DFT results

Calculations on SrBi2O4 (C2/m) (-1% biaxial strain in the (100) plane) with rev-vdW-DF2 yield a volume per atom of 18 Å^3/atom.

Calculations on MgSn3N4 (Pm-3m) with PET-OMat-S (machine-learned potential) yield a volume per atom of 13 Å^3/atom.

Calculations on BaIrCu2 (R-3m) with PET-OMat-S (machine-learned potential) yield a formation enthalpy of 0.0 eV/atom.

With rVV10, we obtain for C2N2O6S2 (C2/c) (remark: doubtful) a hole conductivity effective mass (directional harmonic mean) of 7.732 m_e.

Calculations on Cs2K2Mg4Sb3As (I4mm) with HSE06 hybrid DFT yield a formation enthalpy of -0.7 eV/atom.

With r2SCAN-L, we obtain for PdCu2Al3 (P4/mmm) a volume per atom of 13 Å^3/atom.

With PET-OMAD-S+D3(BJ) (machine-learned potential), we obtain for Sr3Ca3As4Sb2 (P-62m) a formation enthalpy of -1.1 eV/atom.

Calculations on Li3TaO4 (trilithium tantalate) (Pmn21) with HSE06+BSE yield a binding energy of the lowest zero-momentum exciton of 1.856 eV, an energy of the lowest optically active exciton of 5.495 eV and a BSE refractive index at 589 nm of 1.854.

With r2SCAN+rVV10, we obtain for Ba2Pd2TeSeO12 (C2) (fixed Ca2Pd2TeSeO12 cell) a hole conductivity effective mass (directional harmonic mean) of 1.883 m_e.

With SG4, we obtain for ordered Si0.5Sn0.5 (P-3m1) (under uniaxial strain of -2% in the [11-20] direction) a volume per atom of 26 Å^3/atom.

Calculations on Ir2Co8Ni (C2/m) with r2SCAN meta-GGA yield an electronic density of states near the Fermi level (within about 0.4 eV) of 0.929 states/eV per atom, an electron spin polarization in an energy window around EF of -63.00 % and a maximum site-projected spin moment of 2.007 Bohr magnetons.

Calculations on SnHg3Se4 (I4/mmm) with DFT (PBEsol) yield an electronic density of states near the Fermi level (within about 0.2 eV) of 0.273 states/eV per atom.

Calculations on BaSrCa2Sb2O (I4mm) with r2SCAN meta-GGA yield an effective mass of electrons of 0.21 m_e.

Calculations on InAlBSb3 (Cm) (Cm order with 57% unlike pairs) with DFT (PBEsol) yield a volume per atom of 27 Å^3/atom.

Calculations on Ir3AlB (R-3m) with MACE-MPA-0 (machine-learned potential) (remark: without LO-TO splitting) yield a highest-frequency Γ mode without LO–TO splitting of 641 1/cm.

With r2SCAN meta-GGA, we obtain for HfO2 (Pa-3) (remark: doubtful: two programs disagree under PBEsol) a volume per atom of 11 Å^3/atom. Measurements on HfO2 (P21/c) find a volume of 11.53 Å³/atom (diffraction).

Calculations on Cd4SnSiO8 (P2/m) with SOGGA11 (remark: doubtful: it includes the strain energy of another functional's geometry) yield a formation enthalpy of -1.1 eV/atom.

With DFT (PBEsol), we obtain for Ga2Al4P3As3 (Pm) (-1.5% equibiaxial strain in (001)) a volume per atom of 21 Å^3/atom.

Calculations on Mn5FeC2 (Pmn21) (P = 4 GPa) with DFT (PBEsol) yield an electronic density of states near the Fermi level (within about 0.4 eV) of 1.130 states/eV per atom.

Calculations on AsFBr2 (Cm) with r2SCAN+D3(BJ) yield a softest optical mode frequency at q = 0 (negative if unstable) of 32.34 1/cm.

With HSE06 hybrid DFT, we obtain for Pd5PbP (P4/mmm) (remark: doubtful: it includes the strain energy of another functional's geometry) a formation enthalpy of -0.6 eV/atom.

With HSEsol+SOC, we obtain for Fr2ZnCdAs2 (P-6m2) (+1% equibiaxial strain in (0001)) (remark: doubtful: the gap is so narrow that the bands may be crossed or inverted) a calculated min. direct gap of 0.040 eV.

Calculations on In3Ga5Se5S3 (P3m1) (-1.5% equibiaxial strain in (0001)) with r2SCAN+D3(BJ) yield a lattice parameter along the a axis of 3.734 Å, a c-axis lattice parameter of 32.61 Å, a D_calc of 4.994 g/cc, a nearest-neighbor distance averaged over all atoms of 2.464 Å, a shortest center-to-vertex distance in the In coordination polyhedron of 2.490 Å and a distance from indium to the furthest atom in its first coordination sphere of 2.783 Å.

With PBEsol+DMFT, we obtain for LaMnO3 (P4/mbm) a largest lasting magnetic moment of any d shell in the paramagnetic regime of 3.834 Bohr magnetons and a max. instantaneous d moment of 3.972 Bohr magnetons.

With r2SCAN meta-GGA, we obtain for CaInCl6 (Fm-3m) an incompressibility of 28 GPa.

With DFT (PBEsol), we obtain for Cs2CrClBr5 (I4mm) (+2.4% equibiaxial strain in (001)) a volume per atom of 32 Å^3/atom.

Calculations on Au4CuZnGa2 (P4/mmm) with HSE06 hybrid DFT yield a calculated Eg of 0.0 eV.

With DFT (PBEsol), we obtain for Mg4CdHgCu2Se8 (Pm) a volume per atom of 25 Å^3/atom.

With DD-r2SCANH, we obtain for InAl5As4P2 (P3m1) (at 2 GPa) a strong-absorption onset (α = 10 μm⁻¹) of 3.684 eV, a power reflection coefficient at 589 nm of 24.91 %, a n at 589 nm of 2.993, a k at 589 nm of 0.000, a n at 193 nm of 2.071 and a k at 193 nm of 3.047.

Calculations on Mo3S4Se2 (Cm) (at 4 GPa) with evGW0@PBEsol yield a calculated min. direct gap of 1.452 eV.

With PET-OMat-S (machine-learned potential), we obtain for Ga4SbAs3 (P63mc) (on the lattice of Ga4SbP3) a G_VRH of 34.74 GPa, a Hill-averaged Young's modulus of 91.29 GPa, an elastic stiffness coefficient c11 of 132.9 GPa, an elastic stiffness coefficient c12 of 66.04 GPa, an elastic stiffness coefficient c13 of 44.70 GPa and an elastic stiffness coefficient c33 of 159.1 GPa.

Calculations on Ta5Mo2 (C2/m) with r2SCAN meta-GGA yield a lattice parameter along the a axis of 10.33 Å, a b-axis length of 3.241 Å, a c-axis lattice parameter of 7.310 Å, a D_calc of 15.06 g/cc, a nearest-neighbor distance averaged over all atoms of 2.746 Å and a conventional unit cell angle β of 98.92 °.